Simulation summary

r²SCAN gives Ti4TaAg3Al2 (space group P4mm) a theoretical density of 7.524 g cm⁻³, a mean nearest-neighbour distance of 2.812 Å, an a of 2.829 Å, a c lattice constant of 20.69 Å and a mean radius of the first coordination shell around the silver site of 2.923 Å.
HSE gives CsRbV2N4 (space group F-43m) a theoretical density of 4.473 g cm⁻³, a mean nearest-neighbour distance of 2.191 Å, an a of 8.236 Å, an average distance from Rb to its 20 nearest neighbors of 3.475 Å and an average distance from Cs to its 20 nearest neighbors of 3.476 Å.
r²SCAN gives La2Fe2Si2C (space group C2/m) a theoretical density of 6.113 g cm⁻³, a mean nearest-neighbour distance of 2.193 Å, an a of 10.93 Å, a b of 3.998 Å, a c lattice constant of 7.110 Å and a ∠(a, c) of the conventional cell of 126.8 °.
r²SCAN+rVV10 predicts that V3Se2 (space group I4/mmm) has a theoretical density of 6.294 g cm⁻³, a mean nearest-neighbour distance of 2.541 Å, an a of 3.158 Å, a c lattice constant of 16.44 Å and an average distance from the Se site to its 5 nearest neighbors of 2.541 Å.
r²SCAN gives TaNbCuNi (space group P4mm) a theoretical density of 11.22 g cm⁻³, a mean nearest-neighbour distance of 2.597 Å, an a of 3.152 Å, a c lattice constant of 5.901 Å and an average distance from the Cu site to its 9 nearest neighbors of 2.612 Å.
r²SCAN gives AgTlGeCl6 (space group P312) a theoretical density of 3.798 g cm⁻³, a mean nearest-neighbour distance of 2.462 Å, an a of 6.703 Å, a c lattice constant of 6.714 Å and a mean radius of the first coordination shell around the chlorine site of 2.320 Å.
r²SCAN gives AgInSb2 (space group Pmm2) a theoretical density of 7.915 g cm⁻³, a mean nearest-neighbour distance of 3.097 Å, an a of 3.220 Å, a b of 3.501 Å, a c lattice constant of 8.676 Å and a mean radius of the first coordination shell around the antimony site of 3.409 Å.
r²SCAN gives LaMoNAs (space group P4/nmm) a theoretical density of 7.531 g cm⁻³, a mean nearest-neighbour distance of 2.168 Å, an a of 4.004 Å, a c lattice constant of 8.906 Å and an average distance from the Mo site to its 4 nearest neighbors of 2.510 Å.
r²SCAN gives NbZnIn2 (space group P4/mmm) a theoretical density of 8.579 g cm⁻³, a mean nearest-neighbour distance of 2.974 Å, an a of 4.246 Å, a c lattice constant of 4.166 Å and an average distance from the Zn site to its 12 nearest neighbors of 2.983 Å.
r²SCAN gives Sc2CuSi2 (space group P4/mbm) a theoretical density of 4.209 g cm⁻³, a mean nearest-neighbour distance of 2.529 Å, an a of 6.351 Å, a c lattice constant of 4.102 Å and an average distance from the Cu site to its 4 nearest neighbors of 2.481 Å.
r²SCAN predicts that MgSiPAs (space group I212121) has a theoretical density of 2.977 g cm⁻³, a mean nearest-neighbour distance of 2.359 Å, an a of 5.779 Å, a b of 5.854 Å, a c lattice constant of 10.44 Å and an average distance from the Si site to its 4 nearest neighbors of 2.306 Å.
HSE predicts that Pb3Nb2O8 (space group R-3m) has a theoretical density of 7.308 g cm⁻³, a mean nearest-neighbour distance of 1.982 Å, an a of 6.061 Å, a c lattice constant of 20.04 Å and a mean radius of the first coordination shell around the lead site of 2.539 Å.
r²SCAN gives HfTi3Sn2C6 (space group P3m1) a theoretical density of 5.999 g cm⁻³, a mean nearest-neighbour distance of 2.073 Å, an a of 3.476 Å, a c lattice constant of 16.70 Å and an average distance from the Sn site to its 4 nearest neighbors of 2.164 Å.
r²SCAN predicts that WRu3 (space group P4/mmm) has a theoretical density of 14.28 g cm⁻³, a mean nearest-neighbour distance of 2.683 Å, an a of 2.725 Å, a c lattice constant of 7.625 Å and an average distance from the Ru site to its 8 nearest neighbors of 2.688 Å.
r²SCAN predicts that Be2CdZnO4 (space group P3m1) has a theoretical density of 5.356 g cm⁻³, a mean nearest-neighbour distance of 1.755 Å, an a of 2.992 Å, a c lattice constant of 10.39 Å and an average distance from the O site to its 4 nearest neighbors of 1.891 Å.
r²SCAN gives LaPt4Zn (space group Cmmm) a theoretical density of 14.90 g cm⁻³, a mean nearest-neighbour distance of 2.703 Å, an a of 5.531 Å, a b of 8.954 Å, a c lattice constant of 4.431 Å and a mean radius of the first coordination shell around the platinum site of 2.821 Å.
r²SCAN predicts that SrPd2GaP (space group I4mm) has a theoretical density of 7.077 g cm⁻³, a mean nearest-neighbour distance of 2.631 Å, an a of 4.335 Å, a c lattice constant of 10.02 Å and an average distance from the Ga site to its 5 nearest neighbors of 2.533 Å.
GGA-PBEsol gives CdCN2 (space group I-42d) a theoretical density of 3.807 g cm⁻³, a mean nearest-neighbour distance of 1.468 Å, an a of 9.714 Å, a c lattice constant of 5.637 Å and an average distance from the Cd site to its 4 nearest neighbors of 2.201 Å.
r²SCAN predicts that GaAl3N2As2 (space group P3m1) has a theoretical density of 4.186 g cm⁻³, a mean nearest-neighbour distance of 2.092 Å, an a of 3.576 Å, a c lattice constant of 11.77 Å and an average distance from the As site to its 4 nearest neighbors of 2.358 Å.
r²SCAN gives Zr5MoN6 (space group P-3m1) a theoretical density of 7.515 g cm⁻³, a mean nearest-neighbour distance of 2.262 Å, an a of 3.231 Å, a c lattice constant of 15.55 Å and an average distance from the Mo site to its 6 nearest neighbors of 2.222 Å.
r²SCAN+D3(BJ) predicts that TiPtS3Te (space group P3m1) has a theoretical density of 6.154 g cm⁻³, a mean nearest-neighbour distance of 2.476 Å, an a of 3.602 Å, a c lattice constant of 11.21 Å and an average distance from the Ti site to its 6 nearest neighbors of 2.467 Å.
r²SCAN+D3(BJ) predicts that WVSe3Te (space group P3m1) has a theoretical density of 7.677 g cm⁻³, a mean nearest-neighbour distance of 2.559 Å, an a of 3.365 Å, a c lattice constant of 26.44 Å and an average distance from the V site to its 6 nearest neighbors of 2.576 Å.
r²SCAN predicts that In6P3As2Sb (space group Pmm2) has a theoretical density of 5.187 g cm⁻³, a mean nearest-neighbour distance of 2.614 Å, an a of 4.303 Å, a b of 4.303 Å, a c lattice constant of 18.22 Å and an average distance from the In site to its 4 nearest neighbors of 2.635 Å.
HSE gives CsRbLi4Cl6 (space group C2/m) a theoretical density of 2.634 g cm⁻³, a mean nearest-neighbour distance of 2.568 Å, an a of 6.866 Å, a b of 12.50 Å, a c lattice constant of 6.862 Å and a ∠(a, c) of the conventional cell of 100.8 °.
r²SCAN predicts that Ga2B2NAs3 (space group Cm) has a theoretical density of 5.431 g cm⁻³, a mean nearest-neighbour distance of 2.004 Å, an a of 11.66 Å, a b of 3.476 Å, a c lattice constant of 6.128 Å and a ∠(a, c) of the conventional cell of 100.0 °.
r²SCAN predicts that Cd2La2CuAgP4 (space group Cm) has a theoretical density of 6.029 g cm⁻³, a mean nearest-neighbour distance of 2.618 Å, an a of 15.94 Å, a b of 4.226 Å, a c lattice constant of 7.339 Å and a ∠(a, c) of the conventional cell of 117.3 °.
GGA-PBEsol gives SrAl2H2 (space group P-3m1) a theoretical density of 2.987 g cm⁻³, a mean nearest-neighbour distance of 1.909 Å, an a of 4.505 Å, a c lattice constant of 4.542 Å and a mean radius of the first coordination shell around the aluminum site of 1.729 Å. Experimentally, it has a = 4.528, c = 4.721 Å.
r²SCAN predicts that Au2AgNiIn2 (space group P-4m2) has a theoretical density of 10.69 g cm⁻³, a mean nearest-neighbour distance of 2.735 Å, an a of 4.060 Å, a c lattice constant of 7.445 Å and an average distance from the Ni site to its 8 nearest neighbors of 2.783 Å.
HSE predicts that Cd5ZnTe3SSe2 (space group Cm) has a theoretical density of 5.473 g cm⁻³, a mean nearest-neighbour distance of 2.613 Å, an a of 22.88 Å, a b of 4.419 Å, a c lattice constant of 7.202 Å and a ∠(a, c) of the conventional cell of 90.33 °.
HSE gives Cs2Rb2TeHI (space group Imm2) a theoretical density of 3.628 g cm⁻³, a mean nearest-neighbour distance of 3.275 Å, an a of 5.668 Å, a b of 5.713 Å, a c lattice constant of 19.57 Å and an average Cs nearest-neighbor distance of 3.365 Å.
r²SCAN predicts that TaZrMoP3 (space group R3) has a theoretical density of 7.876 g cm⁻³, a mean nearest-neighbour distance of 2.530 Å, an a of 5.810 Å, a c lattice constant of 9.975 Å and an average distance from the Zr site to its 6 nearest neighbors of 2.577 Å.
r²SCAN gives TiV2MoSe6 (space group R3) (remark: doubtful) a theoretical density of 5.855 g cm⁻³, a mean nearest-neighbour distance of 2.557 Å, an a of 6.366 Å, a c lattice constant of 17.44 Å and an average distance from the Se site to its 4 nearest neighbors of 2.571 Å.